Computed values

Task: estimate the PBE result for the bcc In(001) surface (d_slab = 9.5 Å).
Answer: electron work function 3.82 eV
Experiment gives In (I4/mmm) a work function of 4.09 eV (polycrystal, photoelectric effect).

Q: What does PBE give for the (100) surface of ThCr2Si2-type BaPd2As2 (I4/mmm) (6.8 Å film)?
A: The nearest-neighbor distance averaged over all atoms is 2.688 Å, the height difference between the highest and lowest nuclei in the film is 4.670 Å and the minimum nearest-neighbour distance is 2.480 Å.

Task: estimate the PBE+D3(BJ) result for the rhombohedral ordered Ga0.2Al0.8P(11-20) surface (R3m) (d_slab = 7.8 Å) (remark: doubtful: it includes the strain energy of another functional's geometry).
Answer: surface energy per unit area 1.11 J m⁻²

Task: estimate the HSEsol result for a (001) film of ScN (about 9 Å thick, with In for the outermost Sc).
Answer: ionisation energy 4.52 eV

Q: What does PBE give for the trigonal LaLuO3(11-20) surface (P3m1) (d_slab = 7.5 Å)?
A: The nearest-neighbor distance averaged over all atoms is 2.179 Å, the height difference between the highest and lowest nuclei in the film is 6.019 Å and the minimum nearest-neighbour distance is 2.108 Å.

Q: What does PBE give for the (10-10) surface of wurtzite CdSe (P63mc) (3.8 Å film)?
A: The nearest-neighbor distance averaged over all atoms is 2.600 Å, the height difference between the highest and lowest nuclei in the film is 1.889 Å and the minimum nearest-neighbour distance is 2.600 Å.

Q: What does MACE-MPA-0 (machine-learned potential) give for M-type LuTaO4?
A: The formation energy from the elements is -3.46 eV/atom.

Task: estimate the PET-OMAD-S (machine-learned potential) result for monoclinic ordered In0.125Ga0.375Al0.5P0.75As0.25 (Cm).
Answer: formation energy from the elements -0.42 eV/atom

Task: estimate the LDA result for the orthorhombic VCrAs2(010) surface (Pmc2_1) (d_slab = 18.5 Å).
Answer: electron work function 3.65 eV

Task: estimate the PBE result for monoclinic Ga5P3NAs (Cm).
Answer: average distance from P to its 4 nearest neighbors 2.371 Å and average distance from N to its 4 nearest neighbors 2.081 Å

Q: What does LDA give for Zn4Te2SeS (P-42m) (remark: doubtful: it includes the strain energy of another functional's geometry)?
A: The energy relative to the composition-weighted average of Zn4Te3Se and Zn4SeS3 in their P-43m forms is 31.69 meV atom⁻¹.

Task: estimate the HSE06@PBE result for the wurtzite AlN(10-10) surface (P6_3mc) (d_slab = 21.4 Å).
Answer: computed E_gap 4.08 eV
When bulk AlN (2H, P63mc) is measured, the band gap is 6.2 eV (300 K).

Q: What does MACE-MPA-0 (machine-learned potential) give for the cubic GaP(110) surface (d_slab = 7.7 Å)?
A: The surface energy per unit area is 0.72 J m⁻².
In experiments on the (110) surface of GaP (F-43m), the surface energy is 1.9 J/m² (zinc-blende, (110) face).

Task: estimate the PET-MAD-S 1.6 (machine-learned potential) result for the (100) surface of Al5P3As2 (Imm2) (7.9 Å film).
Answer: surface energy per unit area 0.91 J m⁻²

Task: estimate the r2SCAN+D3(BJ) result for a neutral Sb_i center in monoclinic Mg3Sb2 (C2/m) (-2% biaxial (10-10) strain, 30-atom supercell, Mg-rich conditions) (remark: doubtful: it includes the strain energy of another functional's geometry).
Answer: defect formation energy 4.34 eV

Task: estimate the LDA result for a (001) film of InCl (about 9 Å thick, with Ag for the outermost In).
Answer: computed E_gap 1.93 eV

Q: What does PET-MAD-S 1.6 (machine-learned potential) give for trigonal ordered Al0.75Ga0.25As0.5Sb0.5 (P3m1)?
A: The elastic modulus C44 is 27.47 GPa, the Γ-point frequency of the computational cell's topmost phonon branch is 354.0 cm^-1, the energy relative to the composition-weighted average of Ga2AsSb and Al2AsSb in their P3m1 forms is 2.390 meV atom⁻¹, the isotropic Poisson ratio (VRH) is 0.266, the HV (empirical estimate) is 4.931 GPa and the polycrystalline longitudinal sound velocity is 4.867 km/s.

Task: estimate the r2SCAN+D3(BJ) result for monoclinic ordered Hf0.6Zr0.4S1.8Se0.2 (Cm).
Answer: formation energy from the elements -1.85 eV/atom

Task: estimate the r2SCAN+D3(BJ)-ATM result for a free-standing 2D crystal of orthorhombic MoSSe (Pnma) (1 ML).
Answer: computed E_gap 1.68 eV
Experimentally, MoSSe (P3m1) has an optical gap of 1.78 eV (film, 1 layer, 0 K, photoluminescence of the neutral exciton).

Q: What does PBE give for a neutral O vacancy (next to 1 Mg and 3 Zn) in Mg2CdZn2O5 (Cm) (30-atom cell)?
A: The average nearest-neighbor outward relaxation at the defect site is -0.082 Å and the largest displacement of a host atom is 0.116 Å.

Q: What does r2SCAN give for the monoclinic Hf4CN3(010) surface (C2/m) (d_slab = 4.8 Å)?
A: The surface energy per unit area is 3.40 J m⁻².

Q: What does PBEsol give for trigonal ordered Ga1.5Al0.5ScP3 (P31m) (remark: doubtful)?
A: The mh* (harmonic average over directions) is 0.369 m_e.

Q: What does TPSS give for the rhombohedral GaAlO3(11-20) surface (R3m) (d_slab = 6.2 Å)?
A: The computed E_gap is 2.56 eV.
Experiment gives GaAlO3 (alloy, R-3c) a band gap of 6.45 eV (film, XPS energy-loss onset).

Task: estimate the PBEsol result for the rutile TiO2(100) surface (d_slab = 11.5 Å).
Answer: nearest-neighbor distance averaged over all atoms 1.879 Å, height difference between the highest and lowest nuclei in the film 11.11 Å and minimum nearest-neighbour distance 1.840 Å

Q: What does LDA give for a neutral V_N center in orthorhombic BN (Fmm2) (24-atom cell, N-rich growth conditions) (remark: doubtful: it includes the strain energy of another functional's geometry)?
A: The defect formation energy is 8.45 eV.

Task: estimate the PBEsol result for the tetragonal BaIn4(100) surface (I4/mmm) (d_slab = 4.9 Å).
Answer: nearest-neighbor distance averaged over all atoms 3.108 Å, height difference between the highest and lowest nuclei in the film 2.836 Å and minimum nearest-neighbour distance 2.965 Å

Task: estimate the r2SCAN result for a neutral V_Ge center (site 6 of 9) in rhombohedral ordered Ge0.9Sn0.1 (R3m) (30-atom cell, Sn-rich growth conditions) (remark: doubtful: it includes the strain energy of another functional's geometry).
Answer: defect formation energy 3.02 eV

Task: estimate the PBE result for a neutral P-on-I antisite in Mg2CdPI2Cl (P4/mmm) (28-atom cell, from the pure elements).
Answer: defect formation energy 2.31 eV

Task: estimate the PBEsol result for a neutral Sn vacancy in SnP3 (R-3m) (32-atom cell).
Answer: average nearest-neighbor outward relaxation at the defect site 0.017 Å and largest displacement of a host atom 0.070 Å

Task: estimate the PET-OMat-S (machine-learned potential) result for In4SbAs3 (P-43m).
Answer: volume per atom 31.4 Å^3/atom

Task: estimate the PBE result for tetragonal CrTaO4 (I-4m2).
Answer: volume per atom 12.3 Å^3/atom

Task: estimate the PBEsol result for an As_Se center in rhombohedral ordered PbS0.5Se0.25Te0.25 (R3m) (1 of 4 replaced) (remark: doubtful: it includes the strain energy of another functional's geometry).
Answer: energy of substitution 1.51 eV